When CaYGaO4 (I4mm) is calculated with DFT (PBE), the calculated lowest direct band-gap energy E_dir is 4.228 eV.
We ran MS2 on a freestanding sheet of SbGaSe2Te (remark: doubtful) and found that its electron affinity χ is 4.3 eV.
When TiPdSn (F-43m) (on the lattice of HfPdSn) is calculated with optB88-vdW, the K0 is 81 GPa.
We ran HSE06 hybrid DFT on SnS2 (I-42d) and found that its calculated lowest direct band-gap energy E_dir is 2.903 eV. In experiments on SnS2 (CdI2 type, P-3m1), the smallest direct gap is 2.88 eV (single crystal, forbidden direct transitions, optical absorption).
We ran SevenNet-l3i5 (machine-learned potential) on trigonal Sn7Si5 (P3m1, trigonal) (-1.2% uniaxial strain along [11-20]) and found that its strain energy per atom is 0.590 meV atom⁻¹ and its uniaxial stress (tension positive) is -0.539 GPa.
When cubic ordered Al0.75In0.25P (P-43m, cubic) is calculated with DFT (PBEsol), the lowest zone-center optical phonon frequency (negative if imaginary) is 91.20 cm-1.
When CaZnGeSe3 (P-6) is calculated with r2SCAN meta-GGA, the lowest zone-center optical phonon frequency (negative if imaginary) is -141.0 cm-1.
We ran DFT (PBEsol) on orthorhombic SnF2 and found that its a-axis length is 5.039 Å, its unit-cell edge length b is 5.068 Å, its unit cell dimension c is 8.202 Å, its density ρ is 4.970 g cm⁻³ and its ⟨dNN⟩ is 2.118 Å. In experiments on it, a = 4.989, b = 5.139, c = 8.478 Å (powder, diffraction, on the paper's own axes). In experiments on SnF2 (monoclinic, C2/c), the density is 4.87 g/cm³ (293 K).
We ran r2SCAN meta-GGA on orthorhombic Nb2CSi (Pmmn, orthorhombic) (at 8 GPa) and found that its a-axis length is 3.084 Å, its unit-cell edge length b is 4.742 Å, its unit cell dimension c is 7.488 Å, its density ρ is 6.851 g cm⁻³, its ⟨dNN⟩ is 2.227 Å and its shortest C–neighbor distance in the first coordination shell is 2.104 Å.
We ran rev-vdW-DF2 on AlB5Sb6 (Pm) and found that its E_form is 0.4 eV atom⁻¹.
When Zr4Ti2NbN7 (R-3m) (+1% biaxial strain in the (0001) plane) is calculated with MACE-MPA-0 (machine-learned potential), the strain energy per atom is 2.692 meV atom⁻¹ and the mean in-plane stress σ∥ (positive = tensile) is 3.809 GPa.
When trigonal Al2Mo (P-3m1, trigonal) is calculated with RPBE, the mean density of states in a window of roughly ±0.2 eV centred on EF is 0.580 states/eV per atom and the ⟨vF⟩ is 4.205 10⁵ m/s.
When rhombohedral Li2TaNbO6 (R-3, rhombohedral) (+3% biaxial strain in the (0001) plane) is calculated with DFT (PBE), the ε⊥ (normal to the (0001) plane) is -1.996 %.
When WMoS4 (P-6m2) (-1.2% biaxial strain in the (0001) plane) is calculated with PBE+D3(BJ), the calculated lowest direct band-gap energy E_dir is 1.691 eV. Experimentally, unstrained WMoS4 (alloy, P63/mmc) has a smallest direct gap of 1.92 eV (80 K, reflectance).
We ran DFT (PBEsol) on cubic WCoNi2 (F-43m, cubic) (on the lattice of FeCoNi2) and found that its magnetic moment per atom is 0.0 μ_B/atom.
When orthorhombic K4CuCrS4 (I222, orthorhombic) (+2% biaxial strain in the (001) plane, other dimensions held) is calculated with DFT-LDA, the calculated band gap is 0.0 eV.